Calculated properties

Crystal & Space group & Theory & Remark & Result & lab value \\
\hline
orthorhombic FeOCl & Pmmn, #59 & BLYP & it relaxed far from the starting structure & m$_{spin}$(Fe) 3.40 Bohr magnetons & - \\
marcasite FeTe$_{2}$ & Pnnm, #58 & DFT (r2SCAN) & - & m$_{spin}$(Fe) 3.16 Bohr magnetons & - \\
spinel FeCr$_{2}$S$_{4}$ & - & DFT-PBE & - & m$_{spin}$(Fe) 2.93 Bohr magnetons; m$_{spin}$(Cr) 2.54 Bohr magnetons & ordered moment = 4.2 μB (powder, for Fe, neutron diffraction), ordered moment = 2.9 μB (for Cr, at 4.2 K, by neutron diffraction, on a powder) \\
spinel ZnFe$_{2}$O$_{4}$ & Fd$\bar{3}$m, #227 & DFT-PBE & - & m$_{spin}$(Fe) 3.62 Bohr magnetons; m$_{spin}$(O) 0.08 Bohr magnetons & ordered moment = 4 μB (for Fe, 4.2 K) \\
gillespite I (BaFeSi$_{4}$O$_{10}$) & - & r2SCANh & - & m$_{spin}$(Fe) 3.46 Bohr magnetons & - \\
SrFe12O19 & P63/mmc & B3LYP & - & m$_{spin}$(Fe) 3.94 Bohr magnetons; m$_{spin}$(O) 0.42 Bohr magnetons & - \\
chalcopyrite AgFeSe$_{2}$ & - & vdW-DF2 & - & m$_{spin}$(Fe) 3.14 Bohr magnetons & - \\
cubic Fe$_{2}$GeO$_{4}$ & Fd$\bar{3}$m, #227 & DFT (LDA) & - & m$_{spin}$(Fe) 3.27 Bohr magnetons & ordered moment = 3 μB (for Fe, give or take 0.1, in a non-coplanar order with six propagation vectors, by neutron diffraction, on a single crystal) \\
brownmillerite Ca$_{2}$Fe$_{2}$O$_{5}$ & - & vdW-DF-cx & - & m$_{spin}$(Fe) 3.43 Bohr magnetons & ordered moment = 4.5 μB (for Fe, 4.2 K) \\
orthoferrite SmFeO$_{3}$ & Pnma, #62 & DFT-PBE & 4f moments left out & m$_{spin}$(Fe) 3.55 Bohr magnetons & ordered moment = 3.692 μB (single crystal, for Fe, single-crystal neutron diffraction at 300 K) \\
NdFeO3 & Pnma & DFT (LDA) & 4f moments left out & m$_{spin}$(Fe) 2.11 Bohr magnetons & ordered moment = 4.57 μB (orthorhombic perovskite, powder, for Fe, neutron diffraction) \\
CaFeSi2O6 & C2/c & RPBE & - & m$_{spin}$(Fe) 3.43 Bohr magnetons & - \\
monoclinic FePS$_{3}$ & C2/m, #12 & PBE+D3 & D3 may have made this false & m$_{spin}$(Fe) 3.26 Bohr magnetons & ordered moment = 4.52 μB (monoclinic layered, single crystal, for Fe, 2 K, single-crystal neutron diffraction) \\
cubic Fe$_{2}$MnGa & Fm$\bar{3}$m, #225 & vdW-DF3-opt2 & - & m$_{spin}$(Fe) 0.02 Bohr magnetons; m$_{spin}$(Mn) 2.24 Bohr magnetons & - \\
beta-FeSi$_{2}$ & - & RPBE & - & m$_{spin}$(Fe) 0.00 Bohr magnetons & - \\
M-type hexaferrite BaFe$_{12}$O$_{19}$ & - & PBE0 & - & m$_{spin}$(Fe) 4.00 Bohr magnetons; m$_{spin}$(O) 0.39 Bohr magnetons & ordered moment = 4.27 μB (single crystal, for Fe, 4 K, single-crystal neutron diffraction) \\
Fe2As & P4/nmm & BEEF-vdW & - & m$_{spin}$(Fe) 2.64 Bohr magnetons & ordered moment = 2.05 μB (Cu2Sb type, for Fe, M(II) site) \\
hexagonal Fe$_{2}$BP$_{3}$O$_{12}$ & P6$_{3}$/m, #176 & PBE+D3 & D3 may have made this false & m$_{spin}$(Fe) 3.76 Bohr magnetons & - \\
cementite (Fe$_{3}$C) & - & vdW-DF2 & - & m$_{spin}$(Fe) 1.92 Bohr magnetons & - \\
orthorhombic MgFe$_{2}$O$_{4}$ & Imma, #74 & optB88-vdW & - & m$_{spin}$(Fe) 3.40 Bohr magnetons & MgFe2O4 (spinel, Fd-3m): ordered moment = 2.48 μB (for Fe, Fe3+ on octahedral B site, 14 mol% Mg on A sites, neutron diffraction) \\
tetragonal SrFe$_{2}$As$_{2}$ & I4/mmm, #139 & PBE+D3 & - & m$_{spin}$(Fe) 1.62 Bohr magnetons & ordered moment = 0.94 μB (for Fe) \\
orthorhombic TmFeO$_{3}$ & Pnma, #62 & DFT (LDA) & 4f moments left out & m$_{spin}$(Fe) 0.80 Bohr magnetons & - \\
cubic LaFe$_{4}$Sb$_{12}$ & Im$\bar{3}$, #204 & r2SCAN+D3 & - & m$_{spin}$(Fe) 0.99 Bohr magnetons & - \\
LiFePO4 & Pnma & r2SCAN0 & - & m$_{spin}$(Fe) 3.49 Bohr magnetons & ordered moment = 4.09 μB (for Fe) \\